DFT results

formula  symmetry  case  measured  method  remark  result
MoTa4  R-3m  +1.5% uniaxial strain along [11-20]  -  SevenNet-l3i5 (machine-learned potential)  without LO-TO splitting  highest Γ-point phonon frequency 170 1/cm
Sn2Cd3SeTe4  I4mm  -  -  r2SCAN+SOC  -  average volume per atom 29 Å3/atom
TcRbF6  Fm-3m  +3% biaxial strain in the (110) plane, other dimensions held  -  r2SCAN  -  energy relative to the unstrained structure 3.774 meV per atom; avg. in-plane stress (+ = tension) 0.683 GPa
TiZr2In  P4/mmm  -  -  WC  -  E_f -0.2 eV/atom
Rb2KIrCl6  I4/m  -  -  PBEsol  -  mass per unit volume 3.606 g cm⁻³; average nearest-neighbor distance 2.598 angstrom; cell length a 7.293 angstrom; lattice parameter c 10.65 angstrom; avg. NN distance at the K site (6 neighbors) 2.969 angstrom
Zn4CdSe5  R3m  -2.25% biaxial strain in the (0001) plane, other dimensions held  Cd0.2Zn0.8Se (alloy, zincblende, F-43m): band gap = 2.37 eV (film, 300 K, spectroscopic ellipsometry)  rev-vdW-DF2  -  calculated electronic band gap 0.8 eV
Mn7Pd  Im-3m  -  -  v2-sregTM  -  net magnetic moment μ 3.3 μB/atom
WRu4Al3  P4/mmm  -  -  HSE06  -  calculated electronic band gap 0.0 eV
stannite CuZn2InS4  I-42m  +1.6% uniaxial strain along [110]  -  HSE06  -  cell length a 5.531 angstrom; lattice parameter c 10.91 angstrom; mass per unit volume 4.352 g cm⁻³; average nearest-neighbor distance 2.362 angstrom; minimum first-shell distance around In 2.469 angstrom; longest In–X distance (X = first-shell neighbor) 2.474 angstrom
MoGeSi  Fdd2  -  -  r2SCAN  -  cell length a 4.691 angstrom; b-axis length 8.768 angstrom; lattice parameter c 8.293 angstrom; mass per unit volume 7.660 g cm⁻³; average nearest-neighbor distance 2.569 angstrom
chalcopyrite zinc tin arsenide  -  -  -  MACE-MPA-0 (machine-learned potential)  -  highest zone-center phonon frequency of the computed cell 230.8 1/cm
Pd3CoNb2  C2  -  -  PET-OMat-S (machine-learned potential)  -  E_f -0.3 eV/atom
MgSc2GeO6  P-3m1  +1.6% biaxial strain in the (0001) plane  -  SevenNet-l3i5 (machine-learned potential)  -  lowest optical phonon frequency at Γ (imaginary shown as negative) 58.40 1/cm
Pd2TiHf3  P4mm  -2.4% biaxial strain in the (001) plane, other dimensions held  -  r2SCAN  without LO-TO splitting  highest Γ-point phonon frequency 277 1/cm
damiaoite (In2Pt)  -  -2.4% biaxial strain in the (111) plane  unstrained In2Pt (Fm-3m): volume = 21.37 Å³/atom (diffraction)  r2SCAN  -  average volume per atom 21 Å3/atom
CdHgTe2  I-42d  -  -  PBEsol+D3(BJ)  doubtful: the gap is so narrow that the bands may be crossed or inverted  calculated electronic band gap 0.1 eV